Calculated properties

According to r2SCAN+rVV10, MgBe3Te4 (space group P-43m) (temperature: 300) has a phonon thermal conductivity κ_ph in the direction where it is highest, from the Boltzmann equation with r2SCAN at 300 K of 20.04 W/mK, a mean κ_lat at 300 K with no phonon–isotope scattering (r2SCAN phonon BTE) of 22.69 W/mK, a four-phonon scattering fraction for heat-carrying modes at 300 K from the Boltzmann transport equation with r2SCAN of 9.4 %, a phonon MFP at 50% of cumulative κ_L at 300 K from the Boltzmann transport equation with r2SCAN of 83.2 nm, a phononic thermal conductivity κ_ph parallel to the crystallographic a axis at 300 K from the BTE at the r2SCAN level of 20.04 W/mK and a lattice thermal cond. κ_latt ∥ b (T = 300 K, r2SCAN, Boltzmann eq.) of 20.04 W/mK.
At the r2SCAN meta-GGA level, Y2W3O12 (space group P21/c) shows a V/N of 17 Å³ per atom.
At the r2SCAN meta-GGA level, MgTi3Ta2Mo2C8 (space group R-3m) shows a V/N of 11 Å³ per atom.
At the anisotropic Eliashberg theory in r2SCAN level, MgZn2-type ScTc2 shows a T_c (anisotropic Eliashberg, r2SCAN) of 19.6 K. In experiments on it, the superconducting temperature is 10.9 K.
At the r2SCAN meta-GGA level, ZrP (zirconium monophosphide) (space group Fm-3m) shows a V/N of 19 Å³ per atom. As measured, it has a volume of 18.30 Å³/atom (diffraction).
According to r2SCAN meta-GGA, Mo3Si4As4Se2S6 (space group Cm) has a static dielectric constant ε_0 of 11.
At the r2SCAN+rVV10 level, Ge3Ir2Te3 (space group R-3) shows a V/N of 23 Å³ per atom.
According to strained cells' levels (r2SCAN, without spin-orbit coupling), YBiTe3 (space group R-3m) (temperature: 600, bands: hse06, carriers: holes, doping: 19) has a hole deformation potential of 1.7 eV.
According to r2SCAN meta-GGA, Ag6Cd3Sb4Se9S3 (space group R3) has a V/N of 28 Å³ per atom.
According to r2SCAN meta-GGA, DyLuZn2Ga2 (space group P3m1) (remark: 4f moments left out) has a total magnetic moment per atom of 0.0 Bohr magnetons per atom.
According to r2SCAN+rVV10, GaAl3N4 (space group P3m1) has a V/N of 11 Å³ per atom.
According to r2SCAN meta-GGA, the Ba4SrO4 (001) surface (space group I4/m) has a surface energy γ of 0.2 J/m².